Compound	Space group	Method	Result	observed
C4H12Br4PtS2	P21/c	r2SCAN with spin–orbit coupling	valence-band spin splitting 0.00 meV; valence-band spin-splitting coefficient α 0.00 eV Å; CB spin splitting 0.00 meV; conduction band spin splitting parameter αc 0.00 eV Å	-
Sr2Rh5Bi4	Fmmm	DFT (r2SCAN)	bare conduction-electron plasma energy Ep 3.05 eV; lowest unscreened intraband plasma energy over electric-field directions 2.01 eV; energy of the lowest plasmon mode 13.16 eV; solar absorptance of an opaque sample 47 %; visible light transmission (VLT) through a 10 nm film 31 %; width of the photon-energy range with hyperbolic dispersion 0.00 eV	-
Li4CdZnSn2	P-4m2	hybrid DFT (HSE06)	theoretical SOC-corrected band gap 0.00 eV	-
Zn2Fe7O12	I41/amd	hybrid DFT (HSE06)	theoretical band gap 0.72 eV	-
CaLaCuAg	F-43m	DFT (r2SCAN)	G-modulus 21.5 GPa; Young's modulus 56.4 GPa; Poisson's coefficient ν 0.32; ρ_calc 5.87 g/cm3; bulk modulus −V(∂P/∂V) 50.9 GPa; A^U 0.08	-
Ca2Pd3InGa4	P-4m2	DFT (r2SCAN)	colour parameter L* 85; a* 4; CIELAB b* 10; CIELAB chroma 11	-
SiAs2Te4	R-3m	r2SCAN+rVV10	G-modulus 29.5 GPa; Young's modulus 71.0 GPa; Poisson's coefficient ν 0.20; ρ_calc 6.09 g/cm3; bulk modulus −V(∂P/∂V) 36.6 GPa; A^U 1.6	-
Zn4InGa	F-43m	DFT (r2SCAN)	abs. cross section per particle volume (small sphere in water, 400–700 nm) 2.7 μm²/μm³; abs. cross section per particle volume (small sphere in water, 700–1350 nm) 0.59 μm²/μm³	-
Ti6IrSn	Pm-3	DFT (r2SCAN)	average QTAIM atomic volume of Ti 12.8 Å^3; average QTAIM atomic volume of Ir 29.3 Å^3; average QTAIM atomic volume of Sn 27.0 Å^3	-
Cr3MoSe8	Pm	r2SCAN+rVV10	average QTAIM atomic volume of Cr 10.1 Å^3; average QTAIM atomic volume of Mo 13.8 Å^3; average QTAIM atomic volume of Se 24.9 Å^3	-
Ba3Ga2Se6	C2/c	r2SCAN+rVV10	G-modulus 17.1 GPa; Young's modulus 43.9 GPa; Poisson's coefficient ν 0.28; ρ_calc 5.16 g/cm3; bulk modulus −V(∂P/∂V) 32.7 GPa; A^U 0.59	-
CaAu2Ga	R-3m	DFT (r2SCAN)	colour parameter L* 86; a* -3; CIELAB b* 18; CIELAB chroma 18	-
C36 ZrFe2	-	DFT (r2SCAN)	magnetic moment 1.21 Bohr magnetons per atom	ZrFe2 (Fd-3m): saturation moment per atom 1.047 μB (4.2 K, saturation magnetization)
Mg2Pd3Zn3	Pmmm	DFT (r2SCAN)	reflectance at 450 nm 45 %; reflectance at 550 nm 69 %; reflectance at 633 nm 81 %; reflectance at 650 nm 82 %	-
Li4NiOsO6	C2	hybrid DFT (HSE06)	largest sphere-integrated Ni moment magnitude 1.67 Bohr magnetons; largest sphere-integrated Os moment magnitude 0.93 Bohr magnetons; largest sphere-integrated O moment magnitude 0.15 Bohr magnetons	-
HfFeSi2	Immm	DFT (r2SCAN)	C11 321 GPa; C12 84.6 GPa; C13 41.6 GPa; C22 346 GPa; C23 92.3 GPa; C33 272 GPa	-
PdPt2Zn	P21/m	DFT (r2SCAN)	Pd 4d PDOS at EF (states/eV/Pd atom) 0.64; Pt 5d PDOS at EF (states/eV/Pt atom) 0.95; Zn 3d PDOS at EF (states/eV/Zn atom) 0.013	-
Cr2ZrO8	P-3m1	r2SCAN+rVV10	average Bader charge of Cr 2.24 e; average Bader charge of Zr 2.77 e; average Bader charge of O -0.91 e	-
Ni6Pt5Ga	Immm	DFT (r2SCAN)	Ga 4p PDOS per atom integrated over occupied states 2.5; occupied Ga 4p band center relative to the Fermi level -4.52 eV	-
Pd3ZnSb	P21/m	DFT (r2SCAN)	g(EF) 0.38 per eV per atom	-
N2H3I3	P21/m	r2SCAN+rVV10	first-neighbor distance r(N–H) 1.02 Å; first-neighbor distance r(N–I) 2.14 Å	-
SmGaSb2	C2221	r2SCAN+rVV10	C11 123 GPa; C12 34.5 GPa; C13 62.1 GPa; C22 118 GPa; C23 34.7 GPa; C33 123 GPa	-
RbAgThS3	Cmcm	r2SCAN+rVV10	C11 95.5 GPa; C12 19.9 GPa; C13 16.4 GPa; C22 37.3 GPa; C23 16.3 GPa; C33 114 GPa	-
Cs3AcTa2O8	P-3m1	DFT (r2SCAN)	first-neighbor distance r(Ta–O) 1.80 Å; first-neighbor distance r(Ac–O) 2.50 Å; first-neighbor distance r(Cs–O) 2.80 Å	-